Calculated properties

Crystal & Space group & System & observed & Theory & Remark & Result \\
\hline
Sc3OsC4 & Immm & (001) surface plane & - & r2SCAN & - & specific surface energy 1.93 J/m² \\
MnNiSi2 & P2_1/m & - & - & r2SCAN & - & largest atomic magnetic moment 2.39 μ_B; μ_0M_s 0.00 T; magnitude of the spin polarisation P at the Fermi energy 0.00 %; energy gain of the FM state over the most stable alternative spin configuration -65 meV per magnetic atom \\
TmMn6InSn5 & P-6m2 & - & - & r2SCAN & - & average volume per atom 19.3 Å³/atom \\
TmMnGe & P-62m & - & - & r2SCAN & 4f moments left out & largest atomic magnetic moment 3.75 μ_B; μ_0M_s 0.00 T; magnitude of the spin polarisation P at the Fermi energy 0.00 %; energy gain of the FM state over the most stable alternative spin configuration -17 meV per magnetic atom \\
La5Si3 & P6_3/mcm & - & La5Si3 (I4/mcm): band gap 0 eV (a metal, no gap) & r2SCAN & - & calculated band gap Eg 0.00 eV \\
BaCrF5 & P2_12_12_1 & - & - & r2SCAN+DMFT at 600 K, paramagnetic & - & largest DMFT instantaneous on-site magnetic moment (z component) 3.00 μ_B; DMFT long-time local moment along one axis in the paramagnetic state, maximum over sites 2.92 μ_B \\
KTlSe3 & P2_1/c & - & - & r2SCAN & the crystal is unstable & ΔE for loss of solid elemental Se -0.22 eV per Se atom \\
Ti3SnO8 & Cmmm & - & - & r2SCAN & - & calculated density 4.99 g/cm³; energy above the lowest-energy combination of other phases 35 meV per atom; atomization energy per atom 6.26 eV per atom \\
hexagonal dilithium peroxide & P6_3/mmc & - & - & r2SCAN+rVV10 & - & net spin moment 0.00 μ_B/atom \\
Cd2ZnO3 & Imm2 & - & - & r2SCAN & - & heat of formation -1.31 eV per atom \\
Cu4Mo5O17 & P-1 & - & - & r2SCAN+U & - & shear modulus 29 GPa; E-modulus 78 GPa \\
Ba2Ag2HfSe5 & C2/m & - & - & r2SCAN+rVV10 & - & heat of formation -1.46 eV per atom \\
Al2GeS & I-42d & - & - & AFQMC on the volume (with the RPA's size correction) & - & auxiliary-field QMC bulk modulus B 69.5 GPa; V0 (AFQMC) 21.86 Å³/atom; ΔV/V (AFQMC − DFT) -0.1 % \\
Rb2MoS4 & Pnma & (102) surface & - & r2SCAN+rVV10 & - & specific surface energy 0.26 J/m² \\
NaV3O7 & P1 & - & - & HSE06 & - & calculated direct band gap 2.68 eV; calculated density 3.43 g/cm³; energy above the lowest-energy combination of other phases 10 meV per atom \\
ilmenite-type manganese metagermanate & - & - & ordered moment 4.6 μB (for Mn, at 4.2 K, by neutron diffraction, on a powder) & r2SCAN+U & - & largest atomic magnetic moment 4.16 μ_B; μ_0M_s 0.00 T; energy gain of the FM state over the most stable alternative spin configuration -41 meV per magnetic atom \\